DFT results

Formula; Space group; Case; Functional; Remark; Result; experimental value
Fe2PtNi9; P4/mmm; +1% uniaxial strain along [100]; PET-OMat-S (machine-learned potential); -; "energy relative to the unstrained structure 0.544 meV per atom; applied uniaxial stress (σ > 0 for tension) 1.544 GPa"; -
MoVN2; P-3m1, no. 164; +3% uniaxial strain along [0001]; r2SCAN meta-GGA; -; cell volume per atom 9.5 Å^3/atom; -
InCl3; -; sheet, on the lattice of InBr3; GGA-PBE; -; conduction-band effective mass 0.77 m_0; -
FeO; Fm-3m; +2.4% biaxial strain in the (111) plane; r2SCAN meta-GGA; -; cell volume per atom 9.9 Å^3/atom; unstrained FeO (Fm-3m): volume = 10.12 Å³/atom (298 K, diffraction)
TiSi3O8; P-6m2, no. 187; P-6m2 order with 50% unlike pairs; GGA-PBE; doubtful: it includes the strain energy of another functional's geometry; E_f -2.77 eV per atom; -
rhombohedral indium sesquioxide; -; +1% biaxial strain in the (0001) plane; GGA-PBE; -; computed minimum direct energy gap 1.221 eV; unstrained In2O3 (Ia-3): optical gap = 3.7 eV (roughly, the onset of strong absorption, above a weak onset, at an unstated temperature)
Sn2LaNaO6; Fm-3m, no. 225; at 10 GPa; GGA-PBEsol; -; computed band gap 2.29 eV; -
HfGeN2; C2/m, no. 12; -; r2SCAN meta-GGA; -; computed band gap 0.00 eV; -
δ′-NbN; P63/mmc; started as P63/mmc; PW91; -; "electronic density of states near the Fermi level (within about 0.2 eV) 0.205 states/eV per atom; average Fermi velocity 4.480 10⁵ m/s"; -
klockmannite copper monoselenide; -; +1.5% biaxial strain in the (0001) plane; MACE-MPA-0 (machine-learned potential); -; cell volume per atom 21.0 Å^3/atom; unstrained CuSe (P63/mmc): volume = 19.31 Å³/atom (diffraction)
SnTiCa2O6; P4/mmm, no. 123; -; GGA-PBE; -; E_f -2.50 eV per atom; -
ZrHf2GeO8; P-42m, no. 111; -; AM05; -; computed minimum direct energy gap 3.832 eV; -